First-principles data

MgZn6Te7 (R3m) was studied in PET-OMat-S (machine-learned potential), where its mean atomic volume equals 30.2 Å^3/atom. Within HSE06 hybrid DFT, Hf2Ge (I4/mcm) (ε_[001] = +0.5%, uniaxial) is found to have a mean atomic volume of 19.4 Å^3/atom. LaLiCu2Ni2 (P-3m1) (+1% biaxial strain in the (10-10) plane) was studied in r2SCAN meta-GGA, where its mean atomic volume equals 15.8 Å^3/atom. Y2H2BrI3 (P-3m1) (P-3m1 ordering, 20% unlike pairs) was studied in rev-vdW-DF2, where its mean atomic volume equals 25.2 Å^3/atom. CuTi4Al5 (P4/mmm) was studied in DFT-LDA, where its mean atomic volume equals 14.7 Å^3/atom. Within r2SCAN meta-GGA, V4CrRu (P4/mmm) is found to have a mean atomic volume of 12.9 Å^3/atom. Within r2SCAN meta-GGA, LaFe4Al8 (I4/mmm) (AFM stacking of FM (110) layers) is found to have a mean atomic volume of 15.2 Å^3/atom. Hf5C4Se (R-3m) was studied in HSE06 hybrid DFT, where its mean atomic volume equals 13.9 Å^3/atom. Within MACE-MPA-0 (machine-learned potential), V4Pt (Fmmm) (under 12 GPa pressure) is found to have a mean atomic volume of 13.1 Å^3/atom. Within r2SCAN meta-GGA, YLuAu6 (Pmm2) is found to have a mean atomic volume of 19.4 Å^3/atom. PbMgSeTe (P2/m) was studied in SOGGA, where its mean atomic volume equals 26.8 Å^3/atom. rutile TaO2 (P42/mnm) (biaxial ε∥ = -3.6%, (110) plane) was studied in GGA-PBEsol, where its mean atomic volume equals 11.0 Å^3/atom. Measurements on unstrained TaO2 (I41/a) find a volume of 11.31 Å³/atom (diffraction).